compound & space group & system & theory & remark & result & measured \\
\hline
MnP-type FeAs & Pnma, orthorhombic & +0.8% biaxial strain in the (001) plane & MACE-MPA-0 (machine-learned potential) & - & cell volume per atom 13.3 Å3/atom & unstrained FeAs (Pnma): volume = 13.81 Å³/atom (diffraction) \\
Ca2LaTaO6 & Pmm2 & - & GGA-PBE & doubtful: it includes the strain energy of another functional's geometry & formation energy per atom -2.95 eV per atom & - \\
Fe2PtNi & Cmmm & - & GGA-PBEsol & - & density of states within about 0.2 eV of the Fermi energy 0.630 states/eV per atom; Fermi-surface average of v$_{F}$ 4.275 10⁵ m/s; electron spin polarization in an energy window around E$_{F}$ -39.00 %; largest local spin magnetic moment μ$_{spin}$ 2.674 Bohr magnetons; direction-averaged ω$_{p}$ 5.946 eV; orientationally averaged ρλ figure of merit 8.027 10⁻¹⁶ Ω m² & - \\
ordered Hf$_{0.75}$Zr$_{0.25}$O$_{2}$ & P1, triclinic & +0.5% biaxial strain in the (001) plane & PBE0@PBE & - & theoretical bandgap energy 6.80 eV & - \\
RbBr & Fm$\bar{3}$m, cubic & on the lattice of KBr & GGA-PBE & without LO-TO splitting & highest phonon wavenumber at q = 0 (without LO–TO splitting) 105 1/cm & RbBr (Fm-3m): highest zone-centre phonon = 88 cm⁻¹ (film, far-infrared transmission) \\
BiTeBr & P6$_{3}$mc, hexagonal & - & rVV10 & - & cell volume per atom 35.8 Å3/atom & - \\
Sc2InAl2N5 & R-3m & -3.6% biaxial strain in the (11-20) plane & GGA-PBE & - & m$_{e}$* 0.41 mₑ & - \\
ScInGe & F$\bar{4}$3m, cubic & on the lattice of ScAuGe & GGA-PBE & - & density of states within about 0.2 eV of the Fermi energy 0.758 states/eV per atom; Fermi-surface average of v$_{F}$ 4.691 10⁵ m/s; elastic tensor component C$_{11}$ 65.56 GPa; elastic tensor component C$_{12}$ 115.5 GPa; elastic tensor component C$_{44}$ -38.79 GPa & - \\